DFT results

At the DFT (PBEsol) level, AuAgAl (R3m) (+1.2% shear strain between [0001] and [11-20]) shows a mean distance to the nearest neighbour of 2.651 Å, a shortest distance from Al to its first shell of neighbours of 2.633 Å and a longest distance from Al to its first shell of neighbours of 2.967 Å. At the DFT (r2SCAN) level, AlBP2 (P3m1) shows a volume of 16.0 Å³/atom. At the RPBE+D3 level, stannic oxide (C2221) shows a volume of 22.3 Å³/atom. Experimentally, SnO2 (P42/mnm) has a volume of 11.91 Å³/atom (diffraction). According to DFT (PBEsol), wolframite-type scandium orthoniobate (P2/c) (under biaxial strain of -2% in the (001) plane) has a calculated band gap of 3.56 eV. In the lab, unstrained ScNbO4 (monoclinic wolframite-type, P2/c) shows a band gap of 4.8 eV (powder, UV-vis diffuse reflectance). At the DFT (PBEsol) level, a 2D sheet of SSe3W2 (uniaxially strained in-plane by +1.6%, normal to a shortest lattice vector, remaining dimensions unchanged) shows a mean electron effective mass of 0.35 m_e. At the MACE-MPA-0 (machine-learned potential) level, RbLaMgO3 (Imm2) (at 2 GPa) shows a volume of 16.1 Å³/atom. At the DFT (PBE) level, AlAs2Ga3P2 (Pm) (under biaxial strain of +1.6% in the (001) plane) shows a lattice constant a of 5.703 Å, a lattice constant b of 4.040 Å, a lattice constant c of 7.900 Å, a density of 4.087 g/cm³, a mean distance to the nearest neighbour of 2.418 Å and a shortest distance from P to its first shell of neighbours of 2.389 Å. According to B3PW91, wurtzite InN (P63mc) has a calculated band gap of 0.80 eV. Measurements on it find a band gap of 0.69 eV (wurtzite, 0 K). According to HSE06@PBE, Al2PSb (R3m) (under biaxial strain of -1% in the (0001) plane) has a calculated band gap of 0.99 eV. According to DFT (r2SCAN), HfTiMo2C4 (C2/m) (-3% uniaxial strain along [010], other dimensions held) has a density of states within about 0.2 eV of the Fermi level of 0.260 states/eV per atom, an energy relative to the unstrained cell of 18.97 meV/atom and a uniaxial stress, positive in tension of -19.60 GPa. At the PW91 level, aluminium niobate (P21/c) (P = 9 GPa) shows a volume of 9.3 Å³/atom. At the LDA (VWN) level, zinc-blende BeSe (F-43m) (remark: doubtful: it includes the strain energy of another functional's geometry) shows an energy relative to the wurtzite structure of -5.62 meV/atom. At the PBE+D3(BJ) level, Al2BGaN4 (P-6m2) (P = 3 GPa) shows a volume of 11.1 Å³/atom. At the MACE-MPA-0 (machine-learned potential) level, MnHg2Ga2 (Fmmm) (remark: not the ground state; without LO-TO splitting) shows a highest zone-center phonon frequency of 272 cm-1. At the PET-OMAD-S (machine-learned potential) level, Au2MgSe4Sn (C2/m) shows a lowest optical phonon at the zone centre (negative if imaginary) of 45.32 cm⁻¹. According to DFT (PBEsol), a 2D sheet of MoO6Te (biaxially strained in plane by +1.5%) (remark: doubtful) has a shortest distance from Te to its first shell of neighbours of 1.764 Å.